[DFT-HSE06] orthorhombic magnesium dititanate (MgTi2O5) [Pmmn]: computed smallest direct gap = 4.928 eV; vs lab value: MgTi2O5 (alloy, Cmcm): band gap = 3.4 eV
[vdW-DF3-opt1] monoclinic Cd3 S1 Se3 Te1 Zn2 [Cm]: computed smallest direct gap = 0.222 eV
[rVV10] Hf2TiS5Se [Cm]: computed smallest direct gap = 0.469 eV
[DFT-HSE06] monoclinic ordered In0.25Al0.75N [Pm], in the unit cell of GaAl3N4: computed smallest direct gap = 3.855 eV
[DFT-r2SCAN] monoclinic Cl4 In1 K2 Rb1 [P2/m]: computed smallest direct gap = 3.864 eV
[DFT-HSE06] tetragonal Cd1 Hg2 S4 Zn1 [I-42m]: computed smallest direct gap = 1.363 eV
[DFT-HSE06] Al6As5Sb [P3m1]: computed smallest direct gap = 1.540 eV
[DD-RSH-CAM] cubic Ca1 Cs2 H6 Sr1 [Fm-3m]: computed smallest direct gap = 5.304 eV
[HISS] tetragonal Al1 Au1 In4 Te8 [P-42m], in the unit cell of AgIn4AlTe8: computed smallest direct gap = 1.281 eV
[DFT-HSE06] Ge3Si3C2 [Pmm2], at 4.5 GPa (remark: doubtful): computed smallest direct gap = 0.352 eV
[evGW0@r²SCAN] ZrNiGe half-Heusler, biaxial ε_∥ = +3%, (001) plane: computed smallest direct gap = 1.791 eV
[DFT-HSE06] trigonal Cd2 Mg1 S2 Te1 [P3m1]: computed smallest direct gap = 1.015 eV, hole mass (harmonic mean over directions) = 0.328 m_e
[DFT-HSE06] rhombohedral K3 Se1 Ta1 Te3 [R3m], uniaxially strained by +0.8% along [1-100]: computed smallest direct gap = 2.045 eV, energy relative to the unstrained cell = -0.044 meV/atom, uniaxial stress, positive in tension = -0.052 GPa
[DFT-HSE06] orthorhombic ordered Cd0.5Zn0.5Se [Pmc21]: computed smallest direct gap = 1.825 eV; vs lab value: Cd0.5Zn0.5Se (alloy, F-43m): band gap = 2.1 eV (experimental value quoted from Adachi's 2009 compilation)
[DD-r²SCANH] monoclinic Ba1 S4 Sn2 Sr1 [P2/m]: computed smallest direct gap = 2.081 eV
[evGW@r²SCAN] monoclinic Al3 In4 P6 Sb1 [Cm], +4.5% shear deformation between [001] and [010]: computed smallest direct gap = 1.971 eV
[B1WC] tetragonal aluminium thiophosphate (AlPS4) [I-4], biaxial ε_∥ = +1.5%, (001) plane: computed smallest direct gap = 3.764 eV
[DFT-HSE06] CdCN2 [I-42d], on the lattice of ZnCN2 (remark: doubtful: a control may not isolate what it is meant to, or may not be quite as described): computed smallest direct gap = 3.859 eV
[HLE16] rhombohedral Al4 As1 In3 P6 [R3m]: computed smallest direct gap = 1.999 eV
[DFT-HSE06] trigonal Br1 Mg1 O6 Tl1 [P312], in the unit cell of MgTlO6I (remark: doubtful): computed smallest direct gap = 1.074 eV
[DFT-PBEsol] tetragonal zirconium orthogermanate (ZrGeO4) [I41md], in the unit cell of ZrPbO4: computed smallest direct gap = 0.844 eV
[DFT-PBEsol] orthorhombic Cd1 Cs2 Mg1 Se6 Y2 [Amm2], in the unit cell of Cs2Y2MgZnSe6: computed smallest direct gap = 2.277 eV
[r²SCAN+rVV10] Zr3GeO8 [I-42m]: computed smallest direct gap = 4.757 eV
[LAK] rhombohedral Br3 Cu1 [R-3m], in the unit cell of AgBr3 (remark: doubtful: the gap is so narrow that the bands may be crossed or inverted): computed smallest direct gap = 0.042 eV
[vdW-DF3-opt2] Cs2Te5 [C2/m]: computed smallest direct gap = 0.423 eV
[DFT-PBEsol] CsRbH2S2 [Pm], +0.75% biaxial strain in the (100) plane: computed smallest direct gap = 3.005 eV
[DFT-PBEsol] orthorhombic Ca2 S1 Se2 Sr1 [Immm], biaxial ε_∥ = -1.2%, (001) plane: computed smallest direct gap = 2.512 eV
[DFT-HSE06] rhombohedral Cl3 Na1 Zn1 [R-3]: computed smallest direct gap = 5.672 eV
[DFT-HSE06] cubic Pt1 Si1 Ti1 [F-43m], biaxial ε_∥ = +0.5%, (001) plane: computed smallest direct gap = 2.614 eV
[optB86b-vdW] RbCdCl3 [P63/mmc], -0.75% biaxial strain in the (10-10) plane: computed smallest direct gap = 3.506 eV
[DFT-HSE06] Ga2Al2PN3 [Pmm2]: computed smallest direct gap = 0.605 eV
[DFT-HSE06] monoclinic Ag1 I4 K2 Tl1 [P2/m]: computed smallest direct gap = 3.795 eV